Compound  Space group  System  lab value  Theory  Result
CdZn5Se4Te2  P31m, #157  biaxially strained by +1.6% in the (0001) plane  -  DFT-HSE06  cell parameter a 7.352 Å; c-axis length 6.799 Å; crystal density 5.271 g cm⁻³; average nearest-neighbour interatomic distance 2.532 Å; shortest Se–X distance (X in the first shell) 2.479 Å; maximum first-shell Se–neighbour separation r_max 2.699 Å
TiMoCN  R3m, #160  at 3 GPa  -  DFT-r2SCAN  cell parameter a 3.025 Å; c-axis length 15.05 Å; crystal density 7.093 g cm⁻³; average nearest-neighbour interatomic distance 2.117 Å; shortest C–X distance (X in the first shell) 2.103 Å; maximum first-shell C–neighbour separation r_max 2.120 Å
LiBa2CuP2  P-6m2, #187  -  -  DFT-HSE06  cell parameter a 4.349 Å; c-axis length 8.881 Å; crystal density 4.648 g cm⁻³; average nearest-neighbour interatomic distance 2.791 Å
chalcopyrite CuGaS2  I-42d, #122  -  band gap = 2.44 eV (chalcopyrite)  GW (G₀W₀@r2SCAN)  theoretical E_g 1.68 eV
RbNa2AgO2  I4/mmm, #139  -  -  DFT-HSE06  theoretical direct gap E_g,dir 3.604 eV
InN  P4_2/mnm, #136  -  InN (P63mc): band gap = 0.7 eV (photoluminescence)  DFT-HSE06  theoretical E_g 0.84 eV
RbInBiH  P3m1, #156  -  -  DFT (LDA)  theoretical direct gap E_g,dir 0.167 eV
δ-VPO5  -  [001] axis strained uniaxially by +1%  -  evGW0@r2SCAN  theoretical direct gap E_g,dir 4.414 eV
Hf2Ag5  I4/mmm, #139  -  -  MS-B86bl  E_f -0.05 eV/atom
PdCrO4  Cmmm, #65  uud spin arrangement  -  DFT-r2SCAN  net magnetization 0.11 μB/atom
MgTe  F-43m  -4.5% uniaxial strain along [111]  -  DFT (LDA)  median optical excitation energy 4.857 eV; strain energy 9.027 meV/atom; uniaxial stress (+ tensile, − compressive) -1.883 GPa
TaRuP  Pnma, #62  constrained to the TaFeP lattice  -  DFT-PBEsol  density of electronic states g(E) within roughly 0.4 eV on either side of the Fermi level 0.287 states/eV per atom